## K3 Rb3 Se13 Sn3 Zn4 (space group R3m)
HSE06+D3 results
formation energy: -0.9 eV/atom

## AgGe2Te3 (space group Immm)
r2SCAN+rVV10 results
formation energy: 0.0 eV/atom

## Ni4 O8 Pb1 (space group P-1)
DFT-r2SCAN results
bulk modulus B: 98 GPa

## orthorhombic strontium hafnate (space group Pnma), N(i)
DFT-r2SCAN results
binding energy of an extra nitrogen atom to the host lattice: -4.17 eV
effective volume of one added nitrogen atom: 8.3 Å^3
change in total magnetic moment of the cell on adding one N atom: 1 μB

## Gd3 In1 O6 (space group R-3)
DFT-r2SCAN results
elongation of the equilibrium crystal shape: 1
flatness of the minimum-surface-energy crystal shape: 1.04
area fraction of the dominant facet family in the Wulff shape: 34 %
Wulff-averaged surface energy: 1.27 J/m²
E_form (5 nm NP): -3.095 eV/atom
ECS sphericity: 0.93

## AgCdInSe3 (space group Cc), (110) surface
r2SCAN+rVV10 results
specific surface energy: 0.5 J/m²

## Ge1 S1 Sc2 (space group R-3m)
DFT-r2SCAN results
bulk modulus B: 86 GPa

## rhombohedral BiAlO3 (space group R3c)
G0W0@r2SCAN, before the exciton results
calculated fundamental gap from G0W0 without electron–hole interaction: 4.37 eV

## Au2 In3 Sc3 (space group P-62m)
DFT-r2SCAN results
net magnetization: 0.0 μB/atom

## LaTa2Ir2 (space group I4/mmm), dilute Cu solute
DFT-r2SCAN results
Cu solution enthalpy: 0.34 eV
enthalpy of solution of Cu at saturation: 0.39 eV
relaxation volume of the Cu solute: -7.7 Å^3
ΔH_sol(saturation) − ΔH_sol(elemental reference): 0.05 eV

## Sc3Rh2In3 (space group Cmcm)
DFT-r2SCAN results
atomic volume: 21 Å³/atom

## Cr8Ti7SnF48 (space group I4/mmm)
r2SCAN+U results
formation energy: -3.2 eV/atom

## CoNi7Si8 (space group P-1)
DFT-PBEsol results
bulk modulus B: 189 GPa

## Ag1 Nd2 Se1 (space group R-3m)
r2SCAN+rVV10 results
density ρ: 7.16 g cm⁻³
ΔE vs. competing phases: 99 meV/atom
electronic DOS g(EF): 0.77 per eV per atom

## Rh1 Se32 Te7 (space group P1)
r2SCAN+rVV10 results
formation energy: 0.1 eV/atom

## Ge3 In1 Sr2 (space group Pnma)
DFT-r2SCAN results
formation energy: -0.6 eV/atom

## Ge1 Se3 Tm4 (space group I4/mmm)
r2SCAN+rVV10 results
remark: 90% if the elements aren't told apart
area fraction of the dominant facet family in the Wulff shape: 59 %

## Gd1 Si1 Ta1 (space group P4/nmm)
DFT-r2SCAN results
atomic volume: 21 Å³/atom

## Al1 O5 Ti2 (space group Cmcm), V(O)×, O-rich limit
DFT-r2SCAN results
ΔEf: 6.0 eV

## Cu2BeGeSe4 (space group I-42m)
HSE06+D3 results
formation energy: -0.4 eV/atom

## Ag2 Na1 (space group Fd-3m)
DFT-r2SCAN results
net magnetization: 0.0 μB/atom

## B2 Ba1 Se6 (space group Cmce)
r2SCAN+rVV10 results
atomic volume: 25 Å³/atom
expt.: volume 24.85 Å³/atom (diffraction)

## Ir1 Ti1 Zr1 (space group Pnma), (112)-oriented surface
DFT-r2SCAN results
specific surface energy: 2.1 J/m²

## Ga2SiS (space group P-4m2)
DFT-r2SCAN results
density ρ: 3.83 g cm⁻³
ΔE vs. competing phases: 77 meV/atom
E_coh: 3.63 eV/atom